* O12ScY7 (#148): DFT-HSE06 formation enthalpy -3.72 eV atom⁻¹
* Ca36FN11Te18 (#5): HSEsol formation enthalpy -1.51 eV atom⁻¹
* BaC3Sr (#8): r²SCAN+rVV10 formation enthalpy -0.15 eV atom⁻¹
* CuSiV (#129): DFT (LDA) formation enthalpy -0.35 eV atom⁻¹
* La7SbO12 (R-3): r²SCAN+rVV10 formation enthalpy -3.36 eV atom⁻¹
* Co4GaGe5 (#164): DFT-r2SCAN formation enthalpy -0.01 eV atom⁻¹
* Ga4Ir3Ru (#229): DFT-r2SCAN formation enthalpy -0.47 eV atom⁻¹
* GdAl23Ge6O48 (Pm): PBE0 formation enthalpy -2.83 eV atom⁻¹
* Zn2BeWN4 (I-4): DFT-r2SCAN formation enthalpy -0.59 eV atom⁻¹
* (H3O)NH4Ge2I6 (R3): r²SCAN+rVV10 formation enthalpy -0.46 eV atom⁻¹
* Cu5NaS3 (#63): r²SCANh formation enthalpy -0.48 eV atom⁻¹
* YScMg14 (P4/mmm): DFT-r2SCAN formation enthalpy -0.02 eV atom⁻¹
* half-Heusler LiMgSb: r²SCAN+rVV10 formation enthalpy -0.69 eV atom⁻¹
* Na23Nb8O32 (#1): DFT-r2SCAN formation enthalpy -2.41 eV atom⁻¹
* BeLiO4V (#82): DFT-r2SCAN formation enthalpy -2.65 eV atom⁻¹
* F35K17Mg9OSr (#107): r²SCAN+rVV10 formation enthalpy -3.43 eV atom⁻¹
* MgNiO4Si (#74): DFT-HSE06 formation enthalpy -2.49 eV atom⁻¹
* IrLiNi12O14 (#148): r²SCAN+U formation enthalpy -1.21 eV atom⁻¹
* cadmium diarsenide (#98): HSEsol formation enthalpy -0.13 eV atom⁻¹; vs experiment: formation enthalpy -23.4 kJ/mol (emf of a molten-salt cell)
* BiRhWO6 (P3): DFT-r2SCAN formation enthalpy -1.63 eV atom⁻¹
* CsS8Tb5 (#12): r²SCAN+rVV10 formation enthalpy -2.34 eV atom⁻¹
* C41Si39 (#5): r²SCANh formation enthalpy -0.27 eV atom⁻¹
* PdRuSbTe3 (#4): r²SCAN+rVV10 formation enthalpy -0.34 eV atom⁻¹
* LiBa24Sb6I29 (C2/m): HSEsol formation enthalpy -1.77 eV atom⁻¹
* Ru7IrO16 (Immm): DFT-r2SCAN formation enthalpy -1.17 eV atom⁻¹
* Rb2Cl (P-3m1): r²SCAN+rVV10 formation enthalpy -1.46 eV atom⁻¹
* Zr6In3C4 (P63/mmc): DFT-r2SCAN formation enthalpy -0.82 eV atom⁻¹
* Ag24As7O32P (#81): DFT-HSE06 formation enthalpy -0.72 eV atom⁻¹
* Ba2Ni (C2/m): r²SCAN+rVV10 formation enthalpy 0.04 eV atom⁻¹
* perovskite IrO3Sr (#62): DFT-r2SCAN formation enthalpy -1.79 eV atom⁻¹
* CuIn6Rh5 (#59): r²SCAN+rVV10 formation enthalpy -0.42 eV atom⁻¹
* Ga2MoO6 (#136): r²SCAN+U formation enthalpy -1.99 eV atom⁻¹